When inverse spinel Mg₂TiO₄ (Imma) is calculated with HSE06 hybrid DFT, the computed lowest direct bandgap is 4.40 eV. When LaCu₄Fe₃O₁₂ (Im-3) is calculated with r2SCAN meta-GGA, the V/N is 10 Å³/atom. When Ca₂Rh₃Ga (R-3m) is calculated with r2SCAN meta-GGA, the V/N is 18 Å³/atom. When AgF (R-3m) is calculated with r2SCAN meta-GGA, the V/N is 14 Å³/atom. Measurements on AgF (Fm-3m) find a volume of 14.89 Å³/atom (diffraction). When D024 ZrPt₃ is calculated with DFT (PBE), the magnetic moment per atom is 0.0 μB per atom. We ran r2SCAN meta-GGA on CuTa₂S₄ (R3m) and found that its heat of formation is -1.1 eV per atom. We ran DFT (PBE) on CeTaO₄ (P2/c) and found that its magnetic moment per atom is 0.0 μB per atom. We ran r2SCAN meta-GGA on BaCO₃ (P4₁2₁2) and found that its magnetic moment per atom is 0.0 μB per atom.